When CsRb2I3 [Immm] is calculated with HSEsol, the volume is 51.3 Å³/atom.
When Na2ReN3 [Cmc2_1] is calculated with DFT (r2SCAN), the volume is 15.9 Å³/atom.
We ran r²SCAN+rVV10 on Y2NBr2 [P-3m1] and found that its volume is 22.3 Å³/atom.
When Mn2ScSbO6 [R3] is calculated with r²SCAN+U, the volume is 11.6 Å³/atom.
When rhombohedral perovskite BaCeO3 is calculated with DFT (r2SCAN), the volume is 17.2 Å³/atom. When it is measured, the volume is 17.32 Å³/atom (diffraction).
We ran DFT (r2SCAN) on La3CoAl [R3] and found that its volume is 28.3 Å³/atom.
When LiCaAs [Pnma] is calculated with DFT (PBE), the volume is 20.8 Å³/atom.
When CsBiO2 [C2/c] is calculated with r²SCAN+rVV10, the volume is 23.4 Å³/atom.
When TlBa2SbO6 [R-3] is calculated with DFT (r2SCAN), the volume is 14.9 Å³/atom.
We ran r²SCAN+D4 on CdThBr6 [P-31c] and found that its volume is 34.8 Å³/atom.
We ran DFT (r2SCAN) on Ca2SnO4 [Pbam] and found that its volume is 13.0 Å³/atom. As measured, it has a volume of 13.02 Å³/atom (diffraction).
When Tb2MgCoO6 [P2_1/c] is calculated with r²SCAN+U, the volume is 10.8 Å³/atom.
We ran DFT (PBE) on CsTaTeO6 [Imma] and found that its volume is 15.8 Å³/atom.
We ran r²SCAN+U on LiVO2 [Cmcm] and found that its volume is 9.2 Å³/atom.
We ran hybrid DFT (HSE06) on KMnH3 [P6_3/mmc] and found that its volume is 15.5 Å³/atom.
When Li4SiO4 [Cm] is calculated with DFT (r2SCAN), the volume is 9.1 Å³/atom.
When Na2HgHfF8 [P222] is calculated with DFT (r2SCAN), the volume is 13.0 Å³/atom.
We ran DFT (r2SCAN) on Ti2SnO6 [P2_1/c] and found that its volume is 11.1 Å³/atom.
When MoC [P63/mmc] is calculated with DFT (r2SCAN), the volume is 10.2 Å³/atom.
We ran DFT (r2SCAN) on LaLuIr4P4 [P4/mmm] and found that its volume is 16.6 Å³/atom.
When RbMo3Se3 [P6_3/m] is calculated with DFT (r2SCAN), the volume is 24.7 Å³/atom.
We ran DFT (PBE) on MgGe2F6 [C2/c] and found that its volume is 21.2 Å³/atom.
We ran DFT (r2SCAN) on Fe3Ir [Pm-3m] and found that its volume is 13.1 Å³/atom.
When BaNi3O4 [C2/c] is calculated with r²SCAN+U, the volume is 12.7 Å³/atom.